Simulation summary

Crystal	Space group	Case	Functional	Remark	Result	measured
TiPdNi2Ge2	P4mm	-	SCAN	-	electronic DOS in a window of about ±0.2 eV centered on the Fermi energy 1.016 states/eV per atom	-
HfCuAs2	R-3m	-	DFT-r2SCAN	-	density ρ 8.686 g/cm^3; avg. NN distance rNN 2.636 angstrom; cell length a 3.819 angstrom; lattice parameter c 17.80 angstrom; mean distance between the copper site and the 6 closest atoms 2.613 angstrom	-
ThSi2-type YSi2	I41/amd	+3% uniaxial strain along [100]	PET-OMat-S (machine-learned potential)	without LO-TO splitting	highest phonon wavenumber at q = 0 (without LO–TO splitting) 396 cm-1	-
dinickel boride	I4/mcm	at 8 GPa	DFT-PBEsol	-	wavenumber of the lowest-lying optical phonon at the Brillouin zone centre (negative if imaginary) 170.5 cm-1	-
Na2Rb2SeTe	P4mm	-	r²SCAN+SOC	-	volume per atom 34 Å3/atom	-
Ni10CoMn	C2/m	-	WC	-	electronic DOS in a window of about ±0.4 eV centered on the Fermi energy 1.276 states/eV per atom; electron spin polarization in an energy window around EF -47.50 %; maximum atom-resolved spin moment 3.098 μB	-
SrCdOSe	P63mc	-	AM05	-	computed smallest valence-to-conduction band gap at the same k-point 1.460 eV	-
Cu3Ni2	P-3m1	-	DFT-HSE06	-	electronic DOS in a window of about ±0.2 eV centered on the Fermi energy 0.413 states/eV per atom	-
CuZnSr3O5	Imm2	-	DFT (LDA)	doubtful: it includes the strain energy of another functional's geometry	enthalpy of formation -2.4 eV atom⁻¹	-
Ac2ZnO4	I4/mmm	-	DFT-PBEsol	-	C13 103.7 GPa; C33 242.5 GPa; C44 66.70 GPa; ν_VRH 0.304; longitudinal acoustic velocity (polycrystalline average) 4.983 km/s; vt (polycrystal) 2.645 km/s	-
AlInMn2	P4/mmm	-	PBEsol+DMFT	-	largest local d moment surviving at long times in the paramagnet 2.657 μB; maximum equal-time d-shell moment 3.026 μB	-
SnIrMnTi	F-43m	-	DFT (LDA)	without LO-TO splitting	highest phonon wavenumber at q = 0 (without LO–TO splitting) 242 cm-1	-
calcium zirconate	R3c	-	PBEsol0	-	volume per atom 13 Å3/atom	CaZrO3 (Pm-3m): volume 12.99 Å³/atom (diffraction)
PbTl2HgCl4	C2/m	-3% biaxial strain in the (100) plane	SevenNet-l3i5 (machine-learned potential)	-	strain energy 2.787 meV atom⁻¹; half-trace of the in-plane stress tensor (compression negative) -0.461 GPa	-
La4Ba3O9	R3	-	DFT-r2SCAN	doubtful	harmonic average of the effective mass of holes over crystal directions 2.294 m_0	-
germanium carbide	R3m	on the lattice of SiC	DFT-PBEsol	without LO-TO splitting	highest phonon wavenumber at q = 0 (without LO–TO splitting) 906 cm-1	-
In2CdAg3Pd3Pt3	Cmm2	-	PET-OMat-S (machine-learned potential)	-	polycrystalline shear modulus in the Voigt-Reuss-Hill approximation 44.85 GPa; isotropic Young's modulus in the Voigt–Reuss–Hill (VRH) scheme 120.8 GPa; ν_VRH 0.346; longitudinal acoustic velocity (polycrystalline average) 3.879 km/s; vt (polycrystal) 1.881 km/s; θD from elastic constants 244.1 K	-
Ag2ZnPt	P4mm	-	MACE-MPA-0 (machine-learned potential)	-	enthalpy of formation -0.2 eV atom⁻¹	-
NiAs-type magnesium selenide	-	-	DFT-HSE06	doubtful: it includes the strain energy of another functional's geometry	energy relative to zinc blende 19.08 meV atom⁻¹	-
beta-gallium(III) selenide	-	+1.5% biaxial strain in the (010) plane	PBEsol+D3	-	volume per atom 25 Å3/atom	unstrained Ga2Se3 (Cc): volume 24.56 Å³/atom (diffraction)
MoWTa2N4	Pmm2	-	MACE-MPA-0 (machine-learned potential)	-	bulk modulus K 430 GPa	-
In3AlCd2Y6	I4mm	-	PET-MAD-S 1.6 (machine-learned potential)	-	bulk modulus K 58 GPa	-
AuCaSb	P63mc	-	optB86b-vdW	-	electronic DOS in a window of about ±0.2 eV centered on the Fermi energy 0.080 states/eV per atom	-
Bi2Na2O2SSe	P4mm	-	r²SCAN+D3(BJ)	-	computed smallest valence-to-conduction band gap at the same k-point 1.760 eV	-
AlSc2In	Pmmm	-	DFT-PBEsol	without LO-TO splitting	highest phonon wavenumber at q = 0 (without LO–TO splitting) 267 cm-1	-
Bi2Mn2Ba	I4/mmm	at 1 GPa	MACE-MPA-0 (machine-learned potential)	-	wavenumber of the lowest-lying optical phonon at the Brillouin zone centre (negative if imaginary) 44.49 cm-1	-
Na2AgAs	Cmcm	-	PET-OMAD-S+D3(BJ) (machine-learned potential)	-	lattice thermal conductivity at 300 K, averaged over x, y and z 1.864 W/(m K); lattice thermal conductivity (κxx + κyy + κzz)/3 at 300 K with one isotope per element 1.866 W/(m K)	-
osmium tetroxide	I-42m	at 2 GPa	SCAN+rVV10	-	volume per atom 14 Å3/atom	OsO4 (C2) at ambient pressure: volume 16.43 Å³/atom (diffraction)
Al2ScF9	P-3m1	-	DFT-PBEsol	doubtful	harmonic average of the effective mass of holes over crystal directions 2.740 m_0	-
SnMnCd	P4/nmm	-	optB86b-vdW	not the ground state; doubtful: it includes the strain energy of another functional's geometry	enthalpy of formation 0.1 eV atom⁻¹	-
RbCdCl2Br	P4/mmm	-	PET-MAD-S 1.6 (machine-learned potential)	-	volume per atom 30 Å3/atom	-
Pb2Mn2Ba	Fmmm	-	DFT-HSE06	-	volume per atom 29 Å3/atom	-